First-principles data

wurtz-stannite MgCu$_{2}$SiSe$_{4}$ / DD-r2SCANH / computed band gap 2.18 eV
NbPt$_{3}$ [I4/mmm, no. 139], under biaxial strain of +2.4% in the (001) plane / vdW-DF3-opt1 / computed band gap 0.00 eV
W$_{2}$MnPtNi$_{2}$ [P4mm, no. 99], +1.6% (100) biaxial strain, out-of-plane dimension fixed / HSE06 / computed band gap 0.00 eV
thoreaulite (Ta$_{2}$SnO$_{6}$), under biaxial strain of -1.5% in the (010) plane / r²SCAN / computed band gap 2.34 eV
Sn2Ge5Se3Te4 [Cm], +1% biaxial strain in the (100) plane / r²SCAN / computed band gap 0.15 eV
SmAgPb [P6$_{3}$mc, no. 186] / r²SCAN / computed band gap 0.00 eV
barium metaniobate [Pmma, no. 51] / r²SCAN / computed band gap 2.33 eV; vs expt.: BaNb2O6 (C2221): band gap = 3.77 eV (powder, diffuse reflectance)
Ga2STe2 [R-3m], on the lattice of Sb2STe2 / HSE06 / computed band gap 0.00 eV